DFT results

[PBEsol+D3(BJ)] SnIn in P-6m2: electronic density of states near the Fermi level (within about 0.2 eV) = 0.511 states/eV per atom, Fermi velocity averaged over the Fermi surface = 12.81 10⁵ m/s
[GGA-PBEsol] CaP2O6 in C2/m: mean atomic volume = 13.3 A^3/atom [measured: CaP2O6 (Cc): volume 12.78 Å³/atom (273 K, diffraction)]
[HSE06 hybrid DFT] Ni2PdSn in P4/mmm (remark: doubtful: the average over energy may be far from the value at the Fermi level itself, and can even change the other way): electronic density of states near the Fermi level (within about 0.4 eV) = 0.439 states/eV per atom
[GGA-PBEsol] LiTiNO in P-6m2: harmonic mean of the directional hole effective masses = 1.128 mₑ, modulus of rigidity (Hill average) = 72.59 GPa, modulus of elasticity (Hill average) = 192.6 GPa, C11 = 251.2 GPa, C12 = 201.8 GPa
[LAK] NbInTlCsTe4 in I222: electron effective mass = 0.92 mₑ
[WC] MoMgSe4 in P2/c: mean atomic volume = 22.9 A^3/atom
[r2SCAN meta-GGA] CuCo2Ta3 in P-3m1: mean atomic volume = 14.2 A^3/atom
[r²SCAN+D3(BJ)] ZnCu2SiSSe3 in Cm, +0.8% biaxial strain in the (001) plane: E(ε) − E(0) = 0.727 meV/atom, mean in-plane stress (negative in compression) = 0.728 GPa
[r2SCAN meta-GGA] VSnHf2Se8 in P3m1: electronic density of states near the Fermi level (within about 0.4 eV) = 0.242 states/eV per atom, spin polarization near EF = 68.78 %, largest on-site spin moment = 1.572 μB
[PET-OMAD-S (machine-learned potential)] AuPdTi6 in Pm-3 (remark: without LO-TO splitting): highest Γ-point phonon frequency = 286 cm^-1
[HSE06+D3(BJ)] Ta2CTe2 in R-3m: C33 = 103.2 GPa, C44 = 18.72 GPa, Poisson's ratio (Hill) = 0.261
[SevenNet-l3i5 (machine-learned potential)] TiZn2GeO6 in R3: mean atomic volume = 10.3 A^3/atom
[r2SCAN meta-GGA] AlTeS in Cmcm, at 4.5 GPa (remark: without LO-TO splitting): highest Γ-point phonon frequency = 383 cm^-1
[GGA-PBEsol] BiBa4AsO8 in Cmmm, -1.5% uniaxial strain along [100]: E(ε) − E(0) = 1.465 meV/atom, axial stress under uniaxial loading (tensile positive) = -1.921 GPa
[r²SCAN+D3(BJ)] In2BiSbTe6 in Pm, +3% biaxial strain in the (001) plane: lattice parameter a = 7.657 angstrom, length of lattice vector b = 4.429 angstrom, length of lattice vector c = 10.21 angstrom, crystallographic density Dx = 6.586 g/cm³, average distance from each atom to its closest neighbor = 2.985 angstrom, min. In–1NN distance = 2.910 angstrom
[GGA-PBEsol] Au2CaGe2 in I4/mmm: electronic density of states near the Fermi level (within about 0.2 eV) = 0.300 states/eV per atom